Calculated properties

crystal  symmetry  case  functional  remark  VBM depth below vacuum [eV]  experiment
InSbTe2(11-20)  R3m  film thickness 4.3 Å  r²SCAN  -  4.90  -
Zr2TiS3Se3  -  2D sheet  HSE  -  6.27  -
AgAlO2  P63/mmc  (10-10) surface, 5.0 Å film  SG4  -  4.95  -
KNa2CrO4(100)  I-42m  film thickness 11.5 Å  r2SCAN+rVV10  -  3.96  -
AgSnSb  F-43m  (110) surface, 7.1 Å film  LAK  -  4.28  -
PbTe2(001)  Pnnm  film thickness 9.5 Å  SCAN  -  4.59  -
BaYb2NiO5(100)  Immm  film thickness 3.7 Å  GGA-PBEsol  4f levels left out  3.71  -
indium phosphide  -  (110) slab, thickness ~10 Å, Sb replacing the outermost P atoms  HSE  -  4.63  -
Pb3SnS4(10-10)  R-3m  film thickness 3.6 Å  LDA  -  4.81  -
In2GeTe(110)  I-42d  film thickness 4.5 Å  GGA-PBEsol  -  4.98  -
Ga2AsBi(110)  I-42d  film thickness 6.4 Å  r²SCAN  -  4.62  -
BaSr2O3(100)  Immm  film thickness 9.2 Å  r²SCAN  -  2.96  -
InAl4As3Sb2(010)  Cm  film thickness 4.2 Å  MS-B86bl  -  5.35  -
germanium monosulfide(11-20)  R3m  film thickness 9.4 Å  HSE06@PBE  -  4.88  GeS (orthorhombic (GeS-type, Pnma)): ionisation energy = 5.7 eV (photoemission)
Mo2N3  Cm  (010) surface, 8.5 Å film  HSE  -  4.44  -
KNaCdSnS4(100)  I-4  film thickness 13.9 Å  SCAN+rVV10  -  6.21  -
Ca2PbBr6(10-10)  P-31m  film thickness 6.3 Å  LDA  -  6.44  -
Na3Ca2BiO6  Fddd  (001) surface, 10.0 Å film  r²SCAN  -  4.35  -
Pb4SnSSe4(11-20)  R3m  film thickness 4.3 Å  GGA-PBEsol  -  4.71  -
InGa2Al2P5(100)  I-4m2  film thickness 5.9 Å  LDA  -  5.42  -
KBiS2  P-3m1  (10-10) surface, 14.0 Å film  MS1  -  5.13  -
HfZr2SiC4(11-20)  P3m1  film thickness 8.6 Å  HSE  -  3.62  -
SnSe5  C2/m  2D sheet, 1 layer thick  rVV10  -  6.01  -
lithium cadmium borate(110)  P-1  film thickness 8.8 Å  GGA-PBEsol  -  5.30  -
Mg2Zn2Se3Te(010)  Cm  film thickness 6.3 Å  HSE  -  6.28  -
molybdenum ditelluride  -  2D sheet  HSE  -  5.27  -
VGeO4(110)  I41md  film thickness 6.6 Å  HSE  -  7.64  -
PtSSe  P-3m1  sheet, 4 layers  rev-vdW-DF2  -  4.60  -
wurtzite indium bismuthide(11-20)  -  film thickness 7.1 Å  HSE  -  4.78  -
titanium orthosilicate(001)  P-421m  film thickness 11.4 Å  GGA-PBEsol  -  5.07  -
Si4C3Ge(010)  Pmc21  film thickness 11.3 Å  HSE  -  5.52  -
FePSe(001)  P21/c  film thickness 10.6 Å  HSE  -  5.66  -